Calculated properties

## ordered Cs0.25Rb0.25K0.5Cl in P2/m, neutral Cl interstitial (Cl_i), 32 atoms/cell
DD-RSH-CAM results
calculated gap between filled and empty levels: 4.719 eV
net spin moment of the cell: 1 μB
largest spin moment on one atom: 0.605 μB

## PtIn4 in P4/nbm
r2SCAN results
remark: doubtful: it includes the strain energy of another functional's geometry
formation energy: -0.3 eV per atom

## ordered Cd0.625Zn0.375Se0.75Te0.25 in R3m, neutral Te interstitial (Te_i), 48-site supercell, all Δμ = 0 relative to the elemental phases
rev-vdW-DF2 results
remark: doubtful: it includes the strain energy of another functional's geometry
formation energy: 1.8 eV

## ordered Mg0.5Zn0.5SiO3 in C2/c, Zn-site In (In_Zn), on 1 of 4 sublattice sites
HSE06 results
calculated widest gap near the Fermi level: 3.888 eV
calculated gap between filled and empty levels: 0.934 eV
net spin moment of the cell: 1 μB
largest spin moment on one atom: 0.250 μB

## CaOBr in C2/m, sheet, 3 layers
r2SCAN+D3(BJ) results
remark: doubtful
electron effective mass: 0.89 electron masses

## SrTeO4, slab model of the (100) surface, roughly 8 Å in thickness, outermost O sites occupied by Se
HISS results
ionization energy: 6.8 eV

## ordered In3Se1.5S2.5 in R3m
optPBE-vdW results
density of states within about 0.4 eV of the Fermi level: 0.332 states/eV per atom

## rutile RuO2, O-site C (C_O), on 1 of 16 sublattice sites
HSE06 results
density of states within about 0.4 eV of the Fermi level: 0.229 states/eV per atom

## A15 V3Pt in Pm-3n, Cr substituting for Pt, 1 in 8
vdW-DF2 results
substitution energy: 0.7 eV

## Hf2WTiO8(010) surface in Cmm2, thickness t = 10.1 Å
r2SCAN results
remark: doubtful
surface energy: 0.9 J/m²

## Mg3LaY2Ag3 in Amm2
r2SCAN results
volume: 24 Å³ per atom

## BaCuSF in P4/nmm, (100) surface, 16.1 Å film
HSE06 results
calculated smallest direct gap: 2.682 eV
expt.: bulk BaCuSF (P4/nmm): optical gap 3.2 eV (at about 300 K)